DFT results

Compound	Symmetry	Case	Method	Remark	Result	measured
intermetallic IrCo	#166	-1% (0001) biaxial strain	DFT-PBEsol	-	net magnetic moment 0.00 μB/atom	-
PbFCl-type zirconium oxysulfide	-	+0.75% (001) biaxial strain	DFT-PBE	doubtful	mean electronic relative permittivity 10.27; long-wavelength refractive index (mean over directions) 3.205	-
spinel Lu<sub>2</sub>CdS<sub>4</sub>	-	-	DFT-PBE	-	computed smallest direct gap 0.912 eV	band gap = 2.5 eV (powder, 300 K, optical)
MoReSSe<sub>3</sub>	#156	-	DFT (LDA)	-	volume 18.8 Å³/atom	-
ordered GaSe<sub>0.5</sub>S<sub>0.5</sub>	#186	-1.5% (0001) biaxial strain, out-of-plane dimension fixed	GW (G0W0 from PBE)	-	computed band gap 2.14 eV	-
ordered BaZr<sub>0.5</sub>Ti<sub>0.5</sub>O<sub>3</sub>	#123	-	DFT-PBE	-	mean electron effective mass 0.64 m_e	-
2H-Si<sub>0.5</sub>Ge<sub>0.5</sub>	-	-	GFN1-xTB (tight binding)	-	lowest optical phonon at the zone centre (negative if imaginary) 62.11 cm⁻¹	-
GaAl<sub>5</sub>N<sub>6</sub> (gallium aluminum nitride)	#146	-	SevenNet-l3i5 (machine-learned potential)	-	elastic constant C44 103.2 GPa; Poisson's ratio (Hill average) 0.257; Vickers hardness (empirical estimate) 16.79 GPa; longitudinal speed of sound in a polycrystal 9.586 km/s; transverse speed of sound in a polycrystal 5.484 km/s; elastic Debye temperature 820.6 K	-
bismuth	#129	at a pressure of 1.5 GPa	DFT (LDA)	doubtful; without LO-TO splitting	highest zone-center phonon frequency 64 cm-1	Bi (rhombohedral, R-3m) at ambient pressure: highest zone-centre phonon = 100 cm⁻¹ (inelastic neutron scattering)
vacancy-ordered double perovskite cesium tellurium chloride	-	-2% (001) biaxial strain	DFT (LDA)	-	computed band gap 2.48 eV	unstrained Cs2TeCl6 (Fm-3m): optical gap = 3.15 eV (powder, 300 K, UV-vis absorption)
Ge2HfSnO6	I4mm	at 6 GPa	MS2	-	computed smallest direct gap 2.627 eV	-
intermetallic LuAg	#221	-	PET-MAD-S 1.6 (machine-learned potential)	-	shear modulus (Hill average) 30.58 GPa; Young's modulus (Hill average) 80.82 GPa; elastic constant C11 103.2 GPa; elastic constant C12 61.74 GPa; elastic constant C44 39.71 GPa; Poisson's ratio (Hill average) 0.322	-
TiMo<sub>4</sub>Cr<sub>3</sub>N<sub>8</sub> (titanium molybdenum chromium nitride)	#156	-4.5% (0001) biaxial strain	DFT-r2SCAN	-	density of states within about 0.4 eV of the Fermi level 0.454 states/eV per atom; energy relative to the unstrained cell 92.20 meV/atom; mean in-plane stress, positive in tension -38.08 GPa	-
ordered InP<sub>0.4</sub>As<sub>0.6</sub>	#44	-	PET-MAD-S 1.6 (machine-learned potential)	-	bulk modulus 59 GPa	-
NaZnCO<sub>3</sub>F	#187	at a pressure of 6 GPa	DFT-PBE	-	mean electron effective mass 0.43 m_e	-
BAl<sub>2</sub>Sb<sub>3</sub>	#156	-	vdW-DF-C09	doubtful	density of states within about 0.2 eV of the Fermi level 0.030 states/eV per atom	-